| Formula | Space group | System | experiment | Theory | Remark | Result |
|---|---|---|---|---|---|---|
| LiCrO2 | C2/m | - | LiCrO2 (R-3m): ordered moment = 2.68 μB (for Cr, neutron diffraction) | r2SCAN | - | largest spin moment on one atom 2.774 μB |
| TaFeNi2O6 | R3 | - | - | LAK | - | largest spin moment on one atom 4.113 μB |
| C4H12CuN2O4 | P21/c | at 0.5 GPa | - | optB86b-vdW+U | - | largest spin moment on one atom 0.678 μB |
| PuOI | P4/nmm | - | - | PBEsol+SOC | - | largest spin moment on one atom 4.648 μB; largest orbital moment on one atom, in size 3.125 μB |
| NbTaV2O8 | Cmm2 | AFM, alternating (110) planes | - | r2SCAN | - | largest spin moment on one atom 1.737 μB; energy relative to the ferromagnetic start 58.99 meV per V atom |
| ErCsO2 | R-3m | - | - | PBEsol | - | largest spin moment on one atom 2.803 μB |
| V2MgO5 | Cmcm | +2.4% uniaxial deformation along [001], cell otherwise fixed | - | PBEsol | - | largest spin moment on one atom 0.988 μB; energy relative to the unstrained cell 3.169 meV/atom; uniaxial stress, positive in tension 3.697 GPa |
| NbFeBiSrO6 | R3 | biaxial ε_∥ = -1.5%, (0001) plane | - | r2SCAN | - | largest spin moment on one atom 3.534 μB; energy relative to the unstrained cell 4.955 meV/atom; mean in-plane stress, positive in tension -4.026 GPa |
| EuB6 | Pm-3m | - | - | HSE06 | - | largest spin moment on one atom 6.663 μB |
| GaMnMo4Se8 | F-43m | biaxial ε_∥ = -3%, (111) plane | - | r2SCAN | - | largest spin moment on one atom 3.176 μB |
| FeCrSr4O6 | C2/m | uniaxial [001] strain of +0.8% | - | PBEsol | - | largest spin moment on one atom 2.341 μB |
| RuAuF6 | R-3m | - | - | MGGAC | - | largest spin moment on one atom 2.254 μB |
| Rb2LiCrI6 | P-3m1 | -1.5% biaxial strain in the (0001) plane | - | r2SCAN | - | largest spin moment on one atom 2.910 μB |
| CdCrF6 | R-3 | - | - | r2SCAN+rVV10 | - | largest spin moment on one atom 1.723 μB |
| Cr2SrO5 | P21/m | in the SrV2O5 lattice | - | HISS | doubtful | largest spin moment on one atom 1.663 μB |
| PbFCl-type GdOCl | - | - | - | HSE06 | - | largest spin moment on one atom 6.847 μB |